Calculated properties

Formula, Space group, System, Theory, Remark, Result, expt.
Hf4MnFe3, P4/mmm, -, DFT (PBEsol), -, atomic volume 14.8 Å^3/atom, -
Fe₂GeMn₄Si, #115, "(001) plane strained biaxially by -3.6%, remaining dimensions unchanged", DFT (PBEsol), -, magnetization M 0.51 μB per atom, -
CoO₆PbRu, #163, -, PBEsol+DMFT, -, max. long-lived d moment (PM state) 1.246 μ_B; largest unscreened (instantaneous) d-shell local moment 2.019 μ_B, -
C6H12N2S4, P-1, at 2 GPa, r2SCAN+D3(BJ), -, atomic volume 9.5 Å^3/atom, -
AuCdMg₂Zn₄, #6, -, r2SCAN meta-GGA, -, heat of formation -0.10 eV per atom, -
Ge₂RuTa₂, #127, -, PBEsol+DMFT, -, max. long-lived d moment (PM state) 0.064 μ_B; largest unscreened (instantaneous) d-shell local moment 1.464 μ_B; quasiparticle mass renormalisation 1.024, -
GePtSiY, #12, -, r2SCAN meta-GGA, -, heat of formation -0.97 eV per atom, -
NiB4, R-3m, +0.8% biaxial strain in the (0001) plane, DFT (PBEsol), -, average DOS within approximately ±0.2 eV of the Fermi level 0.179 states/eV per atom; strain energy per atom 1.003 meV per atom; mean biaxial stress (tension positive) 3.258 GPa, -
K2NiF4-type dicalcium germanate, -, -, PBEsol+D3, -, electron band mass 0.41 m₀, -
rutile vanadium(IV) oxide, -, -, r2SCAN+rVV10, -, magnetization M 0.33 μB per atom, -
K₂LaO₄Y, #10, -, SCAN0, -, calculated band gap 6.10 eV, -
Pt₂S₃Se₃Zr, #156, -, DFT-LDA, -, calculated lowest direct band-gap energy E_dir 0.822 eV, -
Ba₂O₇Sn₂Sr, #139, -, HSE06 hybrid DFT, doubtful: it includes the strain energy of another functional's geometry, heat of formation -2.39 eV per atom, -
PbMg2O3, Immm, -, AM05, -, calculated lowest direct band-gap energy E_dir 1.792 eV, -
Mn₂Si₂Th, #139, parallel magnetic moments, HSEsol, -, calculated band gap 0.00 eV, -
antifluorite dilithium sulfide, -, -, DFT (PBEsol), -, incompressibility 42 GPa, bulk modulus 41 GPa